{"formula": "PtTe", "sg": "P6_3/mmc", "case": "lithium atom occupying a platinum lattice site, sublattice concentration 1/16", "xc": "DFT-r2SCAN", "ΔE_sub [eV]": -1.5}
{"formula": "Ta4Mo5", "sg": "I4/mmm", "xc": "rev-vdW-DF2", "electronic density of states near the Fermi level (within about 0.2 eV) [states/eV per atom]": 0.608}
{"formula": "Co5Pd (110) surface", "sg": "P4/mmm", "case": "thickness t = 3.6 Å", "xc": "DFT-PBEsol", "average distance from each atom to its closest neighbor [Å]": 2.335, "film thickness t from the outermost nuclear positions [Å]": 1.998, "smallest interatomic separation [Å]": 2.286}
{"formula": "cesium vanadium trioxide (CsVO3)", "sg": "Pbcm", "case": "(010) surface plane, thickness t = 18.2 Å", "measured": "bulk CsVO3 (Pbcm): band gap = 3.1 eV (powder, 295 K, diffuse reflectance)", "xc": "HSEsol", "calculated energy gap [eV]": 4.4}
{"formula": "HfPtCuIn", "sg": "F-43m", "case": "neutral boron in an interstitial position, 32-atom supercell, referenced to the pure elements", "xc": "DFT-r2SCAN", "formation energy E_f [eV]": 2.0}
{"formula": "BaLa2Pt (11-20) surface", "sg": "R-3m", "case": "thickness t = 4.2 Å", "xc": "DFT-HSE06", "workfunction [eV]": 2.6}
{"formula": "RhNi3 (10-10) surface", "sg": "P6_3/mmc", "case": "thickness t = 8.8 Å", "xc": "DFT-r2SCAN", "workfunction [eV]": 4.8}
{"formula": "Pb3O4", "sg": "Pbam", "case": "In substituting for Pb (site 1 of 2), 1 in 12", "measured": "Pb3O4 (P42/mbc): band gap = 2.1 eV (n-type)", "xc": "DFT-HSE06", "calculated largest spacing between adjacent energy levels near the Fermi level [eV]": 1.490, "calculated HOMO-LUMO energy gap ΔEHL [eV]": 0.000}